Calculated properties

Cd4P2I3 (Pbca) was studied in MS2, where its formation enthalpy equals -0.30 eV/atom.

Within rev-vdW-DF2, auricupride (Cu3Au) is found to have a formation enthalpy of -0.04 eV/atom. In the lab, it shows a formation enthalpy of -29 kJ/mol (320 K).

Within vdW-DF-cx, beta-PdH is found to have a formation enthalpy of -0.08 eV/atom.

Within optB86b-vdW, AlO(OH) (Pmn2_1) is found to have a formation enthalpy of -2.42 eV/atom. Experiment gives Al2O3(H2O) (boehmite, Cmcm) a formation enthalpy of -1974.8 kJ/mol (298 K).